First-principles data

Calculations on the SnGeSi4 (010) surface (space group Imm2) (6.0 Å thick hydrogen-passivated film) with DFT-PBEsol yield a surface energy relative to the bulk and H2 molecules of 0.216 J/m².

With PET-OMAD-S (machine-learned potential), we obtain for Ta2Nb2BC (space group P-3m1) an elastic constant C44 of 61.36 GPa, a Poisson's ratio (Hill average) of 0.320, a longitudinal speed of sound in a polycrystal of 5.208 km/s, a transverse speed of sound in a polycrystal of 2.681 km/s and an elastic Debye temperature of 370.2 K.

Calculations on the point defect In_Sn in SnGeN2 (space group Ima2) (on 1 of 8 sublattice sites) with DFT (r2SCAN) yield a lattice constant a of 5.655 Å, a lattice constant b of 7.737 Å, a lattice constant c of 5.076 Å, a mean distance from the doped site to its 3 nearest neighbours of 2.308 Å and a change in volume per atom of -0.424 %.

With PBE+D4, we obtain for a neutral N vacancy (site 2 of 3) in GaAl5N3As3 (space group P3m1) (48-atom cell, from the pure elements) (remark: doubtful: it includes the strain energy of another functional's geometry) a defect formation energy of 3.10 eV.

Calculations on the point defect Mg_Al (site 2 of 2) in GaAlN2 (space group P3m1) (on 1 of 8 sublattice sites) with DFT (r2SCAN) yield a lattice constant a of 3.156 Å, a lattice constant c of 10.25 Å, a mean distance from the doped site to its 4 nearest neighbours of 2.035 Å and a change in volume per atom of 1.437 %.

With DFT-PBEsol, we obtain for VNbO4 (space group Pmma) a volume of 17.6 Å³/atom.

Calculations on Si2GeSn (space group P3m1) with DFT-PBEsol yield a lattice constant a of 4.044 Å and a lattice constant c of 6.745 Å.

Calculations on the Al (001) surface (space group Fm-3m) (22.2 Å thin film) with DFT-PBE yield a surface energy of 0.96 J/m2. Experiment gives Al (Fm-3m) a mean surface energy of 1.08 J/m² (solid at melting point).

Calculations on the point defect Te_Cl in antiperovskite Na3OCl (on 1 of 8 sublattice sites) with DFT (r2SCAN) yield a lattice constant a of 4.498 Å, a mean distance from the doped site to its 12 nearest neighbours of 3.182 Å and a change in volume per atom of 2.163 %.

With DFT-PBEsol, we obtain for O substituting for N in a sheet of TiNI (1 in 8) a calculated gap between filled and empty levels of 0.000 eV.

Calculations on the (111) surface of Rh (space group Fm-3m) (8.7 Å film) with PW91 yield a work function of 5.19 eV. Experimentally, the (111) surface of Rh (Fm-3m) has a work function of 5.6 eV ((111) face).

With DFT-PBEsol, we obtain for CsTlMg2Cl6 (space group P-6m2) an energy of formation of -1.79 eV/atom.

Calculations on Mg3HgZn4S8 (space group R3m) with DFT-PBEsol yield a volume of 21.2 Å³/atom.

With hybrid DFT (HSE06), we obtain for Sr2Ca2SnGe (space group Pmn21) (remark: doubtful: it includes the strain energy of another functional's geometry) an energy of mixing from SrCaSn and SrCaGe in the Pnma structure of 9.729 meV/atom.

Calculations on a freestanding sheet of SnHfO3 (space group R-3) (2-layer stack) with rev-vdW-DF2 yield a calculated band gap of 2.60 eV.

Calculations on the In2NP (11-20) surface (space group P3m1) (7.8 Å thin film) with WC yield an electron affinity of 4.58 eV.